Computed values

PBEsol+D3(BJ) run on cubic ordered Mg0.25Cd0.75Se [P-43m, #215] finished: calculated electronic band gap = 1.08 eV
SevenNet-0 (machine-learned potential) run on Cs3FCl2 [P-3m1] (remark: without LO-TO splitting) finished: top zone-centre optical mode = 168 cm-1
HSE06 run on hexagonal NaTe [P63/mmc, #194] finished: calculated electronic band gap = 1.00 eV
HSE06 run on tetragonal Rb2MnGeS4 [I-42m, #121] finished: atomic volume = 26.4 Å³/atom
r2SCAN run on Ga7P2As3Sb2 [R3m] finished: cell parameter a = 4.059 Å, c-axis length = 69.74 Å, density = 5.097 g/cm^3, mean distance to the closest neighbouring atom = 2.442 Å
r2SCAN run on Sr2SeS2 [C2/m], on the lattice of Ba2SeS2 finished: mean distance to the closest neighbouring atom = 2.849 Å, avg. NN distance at the Sr site (9 neighbors) = 3.381 Å
PET-OMAD-S (machine-learned potential) run on SrMgAu2Ge2 [P-3m1] finished: atomic volume = 20.5 Å³/atom
PBEsol run on ZnAl2Se3Te [P1] finished: formation energy per atom = -0.69 eV per atom
r2SCAN run on CaF2 [Fm-3m] finished: cell parameter a = 5.439 Å, density = 3.223 g/cm^3, mean distance to the closest neighbouring atom = 2.355 Å, smallest first-neighbour distance of calcium = 2.355 Å, first-shell Ca bond distance (max.) = 2.355 Å; vs measured: a = 5.463 Å, density = 3.18 g/cm³ (natural)
HSE06 run on triclinic CsRbH2Se2 [P1, #1] finished: formation energy referenced to the P-1 phases of CsHSe and RbHSe = 5.873 meV atom⁻¹
PBEsol run on RbYS2 [R-3m] finished: cell parameter a = 4.015 Å, c-axis length = 22.67 Å, density = 3.753 g/cm^3, mean distance to the closest neighbouring atom = 2.875 Å; vs measured: a = 4.044, c = 22.827 Å (302 K, diffraction)
HSE06+BSE run on trigonal Mg2SiO4 (dimagnesium silicate) [P-3m1, #164], -1.2% uniaxial strain along [1-100] finished: BSE refractive index at 589 nm = 1.752; vs measured: unstrained Mg2SiO4 (forsterite): refractive index = 1.67 (at 589 nm, single value for birefringent crystal)
TASK run on Mg4SeO3 [Pm-3m] finished: hole effective mass (harmonic mean over directions) = 0.762 m_0
r2SCAN run on Ag6S2Se [I4/mmm] (remark: without LO-TO splitting) finished: top zone-centre optical mode = 224 cm-1
LDA+SOC run on YRhC2 [Amm2], -1% uniaxial strain along [010] (remark: doubtful) finished: mean Fermi speed = 3.492 10⁵ m/s
vdW-DF3-opt2 run on tetragonal BaAuZn2Si [I4mm, #107] finished: atomic volume = 21.2 Å³/atom
PBEsol run on SrRuTeO6 [P312], -1.6% uniaxial strain along [0001] finished: net spin moment = 0.22 μ_B/atom
r²SCAN+rVV10 run on hexagonal ZrTaB4 [P6/mmm, #191], 2 + 2 superlattice finished: D(E) averaged from about 0.4 eV below to about 0.4 eV above E_F = 0.185 states/eV per atom
PBEsol run on Be2Zn2Se3Te [R3m] (remark: doubtful) finished: one-third of the trace of the high-frequency dielectric tensor = 7.211, n_∞ (orientational average) = 2.685
SOGGA run on orthorhombic Mo4W3Al [Pmmm, #47] finished: D(E) averaged from about 0.2 eV below to about 0.2 eV above E_F = 0.760 states/eV per atom
PET-OMat-S (machine-learned potential) run on CsCd4P3 [P4/mmm] (remark: without LO-TO splitting) finished: top zone-centre optical mode = 248 cm-1
rev-vdW-DF2 run on GaAlSeS [P3m1] finished: bulk modulus B_0 = 31 GPa
r²SCAN+D3(BJ)-ATM run on tetragonal HfZr3V4Ge4 [I4mm, #107] finished: D(E) averaged from about 0.4 eV below to about 0.4 eV above E_F = 0.447 states/eV per atom
r2SCAN run on rhombohedral In2Ga3NAs4 [R3m, #160], +3% biaxial strain in the (0001) plane finished: ΔE vs. the undeformed cell = 18.69 meV atom⁻¹, average of the two in-plane principal stresses (tension taken as positive) = 4.252 GPa